Simulation summary

According to r2SCAN, CuCdSe₂O₆ (space group P2₁/c) has an average volume per atom of 14.3 Å3/atom. As measured, it has a volume of 14.13 Å³/atom (293 K, diffraction). According to BEEF-vdW, CdP₄ (space group P2₁/c) has an average volume per atom of 21.3 Å3/atom. Experiment gives it a volume of 20.67 Å³/atom (diffraction). According to r²SCAN+D3, NbF₅ (space group C2/m) has an average volume per atom of 13.7 Å3/atom. Experimentally, it has a volume of 14.72 Å³/atom (diffraction). According to SCAN, roquesite (InCuS₂) has an average volume per atom of 21.1 Å3/atom. When it is measured, the volume is 21.22 Å³/atom (diffraction). According to revPBE, cubic elpasolite MnKCs₂F₆ has an average volume per atom of 20.9 Å3/atom. At the r²SCAN+D3 level, chalcopyrite ZnSnAs2 (space group I-42d) shows an average volume per atom of 24.9 Å3/atom. As measured, it has a volume of 25.04 Å³/atom (diffraction). At the PBE0 level, V₂CAs (space group P6₃/mmc) shows an average volume per atom of 11.4 Å3/atom. At the B3LYP level, LiOH (space group P4/nmm) shows an average volume per atom of 9.9 Å3/atom. In experiments on it, the volume is 9.08 Å³/atom (diffraction). At the vdW-DF-cx level, monoclinic LiBO₂ shows an average volume per atom of 9.3 Å3/atom. Experimentally, it has a volume of 9.26 Å³/atom (diffraction). At the BLYP level, GaTlTe₂ (space group I4/mcm) shows an average volume per atom of 36.8 Å3/atom. In the lab, it shows a volume of 30.48 Å³/atom (diffraction). According to revPBE, A15 Cr₃Si has an average volume per atom of 11.7 Å3/atom. Measurements on Cr3Si (Pm-3n) find a volume of 11.81 Å³/atom (diffraction). According to LAK, 1T-VSe₂ has an average volume per atom of 22.7 Å3/atom. At the r²SCAN0 level, CsCdInTe3 (space group C2/c) shows an average volume per atom of 40.8 Å3/atom. In experiments on it, the volume is 39.58 Å³/atom (293 K, diffraction). According to PBE0, Yb (space group Fm-3m) has an average volume per atom of 41.8 Å3/atom. In the lab, Yb (P63/mmc) shows a volume of 41.63 Å³/atom (diffraction). According to AM05, perovskite ScPrO₃ has an average volume per atom of 12.9 Å3/atom. Experimentally, ScPrO3 (Pnma) has a volume of 13.01 Å³/atom (298 K, diffraction). At the r2SCAN level, fluorite CdF₂ (space group Fm3̄m) shows an average volume per atom of 13.0 Å3/atom. In the lab, it shows a volume of 13.03 Å³/atom (diffraction). According to r²SCANh, PbVO₅SeF (space group Pbca) has an average volume per atom of 14.4 Å3/atom. In the lab, PbVO5SeF (Pbca) shows a volume of 14.46 Å³/atom (293 K, diffraction). At the r²SCAN+D3 level, braunite (Mn₇SiO₁₂) (remark: D3 may have made this false) shows an average volume per atom of 10.5 Å3/atom. In the lab, it shows a volume of 10.38 Å³/atom (diffraction). According to LAK, Ag5IO6 (space group R-3c) has an average volume per atom of 14.4 Å3/atom. Experiment gives it a volume of 13.63 Å³/atom (diffraction). According to RPBE, antifluorite K₂Se has an average volume per atom of 41.3 Å3/atom. In experiments on it, the volume is 37.69 Å³/atom (diffraction). According to revPBE, B2 CsI has an average volume per atom of 56.2 Å3/atom. As measured, it has a volume of 47.62 Å³/atom (diffraction). At the PBE+U level, monoclinic MoO₂ shows an average volume per atom of 11.9 Å3/atom. In experiments on it, the volume is 10.96 Å³/atom (diffraction). At the r²SCAN0 level, K3SmAs2S8 (space group C2/c) shows an average volume per atom of 28.1 Å3/atom. As measured, it has a volume of 27.49 Å³/atom (220 K, diffraction). According to PBE+D3, ZrB₁₂ (space group Fm3̄m) has an average volume per atom of 7.6 Å3/atom. Experiment gives it a volume of 7.81 Å³/atom (140 K, diffraction). According to revPBE+D3, Fe2MnSi (space group Fm-3m) has an average volume per atom of 10.5 Å3/atom. Measurements on Fe2MnSi (Fm-3m) find a volume of 10.92 Å³/atom (diffraction). At the MS2 level, graphite (C) (space group P6₃/mmc) shows an average volume per atom of 9.4 Å3/atom. In the lab, it shows a volume of 8.82 Å³/atom (diffraction). According to AM05, gamma′-Fe₄N has an average volume per atom of 9.9 Å3/atom. When Fe4N (P-43m) is measured, the volume is 10.89 Å³/atom (diffraction). At the r²SCANh level, lawrencite (FeCl2) (space group R-3m) shows an average volume per atom of 22.6 Å3/atom. When it is measured, the volume is 21.91 Å³/atom (diffraction). According to PBEsol, L10 HgPt has an average volume per atom of 17.2 Å3/atom. Experimentally, it has a volume of 16.88 Å³/atom (diffraction). At the vdW-DF3-opt2 level, Pb7Bi4Se13 (space group C2/m) shows an average volume per atom of 29.4 Å3/atom. Measurements on Pb7Bi4Se13 (C2/m) find a volume of 28.43 Å³/atom (100 K, diffraction). At the RPBE level, anti-CdI2-type Ta₂C shows an average volume per atom of 14.2 Å3/atom. When it is measured, the volume is 13.77 Å³/atom (293 K, diffraction). According to LAK, B2 IrSc has an average volume per atom of 17.1 Å3/atom. Experimentally, it has a volume of 16.48 Å³/atom (diffraction).